| Formula | Symmetry | Case | expt. | Method | Result |
|---|---|---|---|---|---|
| hexagonal gallium phosphide(10-10) surface | - | 10.0-Å-thick slab | GaP (wurtzite, P63mc): band gap 2.13 eV (nanostructure, 4 K) | rSCAN | theoretical smallest valence-to-conduction band gap at the same k-point 1.824 eV |
| TaW<sub>2</sub> | - | slab cut parallel to the (001) plane, film thickness ~14 Å, {110}-oriented with respect to the parent cubic axes, Nb in place of the outermost W | - | PBEsol | work function Φ 4.74 eV |
| HfNbCN | R3m | (11-20) surface, 4.8 Å film | - | r2SCAN | work function Φ 3.62 eV |
| α-PbO2-type germania(100) surface | - | 6.6-Å-thick slab | - | revPBE | ionization energy 8.27 eV |
| hexagonal ordered W<sub>0.5</sub>Mo<sub>0.5</sub>Te<sub>2</sub> | P-6m2 | - | - | HSE06@PBE | theoretical largest energy gap near the Fermi level 1.152 eV; theoretical E<sub>gap</sub> (HOMO-LUMO) 1.152 eV |
| rhombohedral CoNiSi<sub>4</sub> | R-3m | - | - | PBEsol | mean atomic volume 12.7 Å³/atom |
| KMgP | Cmme | Ca substituting for K, under -4.5% of biaxial strain in the (110) plane (on the ordered crystal's own axes), 1 in 8 | - | LDA | energy of substitution 0.58 eV |
| tetragonal ordered LuSi<sub>2</sub>Ta<sub>0.5</sub>Nb<sub>0.5</sub>O<sub>8</sub> | P-4m2 | - | - | MACE-MPA-0 (machine-learned potential) | mean atomic volume 11.1 Å³/atom |